As measured, Gd2O3 (C2/m) has a shear modulus of 58.8 GPa (polycrystal, room-temperature moduli extrapolated linearly to zero porosity) and a Young's modulus of 157 GPa (powder, sonic resonance). With r²SCAN, we obtain for monoclinic Gd2O3 [C2/m] a shear modulus μ of 62 GPa and a Young's modulus of elasticity of 162 GPa.

With r²SCAN, we obtain for hexagonal BaMgSiO4 [P6_3, no. 173] a shear modulus μ of 36 GPa and a Young's modulus of elasticity of 93 GPa.

With r2SCAN+U, we obtain for CrAsO3 [Pnma] a shear modulus μ of 99 GPa and a Young's modulus of elasticity of 248 GPa.

With r2SCAN+rVV10, we obtain for triclinic K2BiTeS [P-1, no. 2] a shear modulus μ of 6 GPa and a Young's modulus of elasticity of 15 GPa.